Computed values

Formula  Space group  Case  Method  Remark  Result  observed
monoclinic Pt$_{3}$Se$_{4}$TeS  Cm, #8  -  vdW-DF3-opt2  -  computed energy band gap 0.00 eV  -
orthorhombic Ta$_{2}$FeCoNi$_{4}$  Cmmm, #65  -  PBEsol  -  enthalpy of mixing ΔH$_{mix}$ from the I4/mmm end members TaCoNi$_{2}$ and TaFeNi$_{2}$ 5.493 meV atom⁻¹; Poisson's ratio from the Hill-averaged bulk and shear moduli 0.309; isotropic aggregate V$_{P}$ 5.542 km s⁻¹; transverse acoustic velocity v$_{T}$ in polycrystalline form 2.915 km s⁻¹; elastic Debye temperature θ$_{D}$ 425.0 K  -
TlSbF4  C2  +1% biaxial strain in the (001) plane  HISS  -  atomic volume 21.5 Å³/atom  unstrained TlSbF4 (P21/c): volume 18.04 Å³/atom (diffraction)
hexagonal TaZr$_{2}$  P6/mmm, #191  -  SevenNet-0 (machine-learned potential)  -  lowest q = 0 optical phonon frequency ν$_{opt}$ (minus sign if imaginary) -72.00 cm^-1  -
tetragonal Li$_{2}$HfZn$_{2}$In  I4/mmm, #139  -  r2SCAN  doubtful  enthalpy of mixing ΔH$_{mix}$ from the P4/mmm end members Li$_{2}$HfZn$_{3}$ and Li$_{2}$HfIn$_{3}$ 4.877 meV atom⁻¹  -
rhombohedral Tl$_{3}$AsSe$_{3}$  R3m, #160  under an applied pressure of 1 GPa  HSE06  -  unit cell dimension a 9.955 angstrom; cell length c 7.129 angstrom; theoretical density 7.531 g/cm³; mean distance to the closest neighbouring atom 2.717 angstrom; smallest first-neighbour distance of thallium 3.157 angstrom; distance from Tl to its farthest first-shell neighbor 3.972 angstrom  Tl3AsSe3 (R3m) at ambient pressure: a = 9.8, c = 7.08 Å, density 7.83 g/cm³
tetragonal Ba$_{2}$Fe$_{2}$OS$_{2}$F$_{2}$  I4/mmm, #139  -  optB88-vdW  -  magnetic moment per atom 0.87 μB per atom  -
hexagonal ZnTi  P$\bar{6}$m2, #187  -  HSE06  doubtful: it includes the strain energy of another functional's geometry  formation energy per atom -0.02 eV/atom  -